YFeC in P42/mmc | r²SCAN | lattice parameter along the a axis 3.673 Å | unit-cell parameter c 6.976 Å
potassium gold germanide K$_{4}$Au$_{7}$Ge$_{2}$ in R$\bar{3}$m, #166, point defect $\mathrm{Al_{Ge}}$, 1 out of 4 | r²SCAN | lattice parameter along the a axis 6.514 Å | unit-cell parameter c 28.12 Å | average nearest-neighbor distance at the 4-coordinate dopant site 2.471 Å | change in cell volume per atom 0.506 %
ordered LaP$_{0.5}$As$_{0.5}$ in P4/mmm, #123 | GGA-PBEsol | lattice parameter along the a axis 4.275 Å | unit-cell parameter c 6.043 Å
α-cadmium diphosphide | r²SCAN | lattice parameter along the a axis 9.931 Å | unit cell dimension b 5.434 Å | unit-cell parameter c 5.202 Å; vs expt.: a = 9.9, b = 5.408, c = 5.171 Å (diffraction, on the paper's own axes)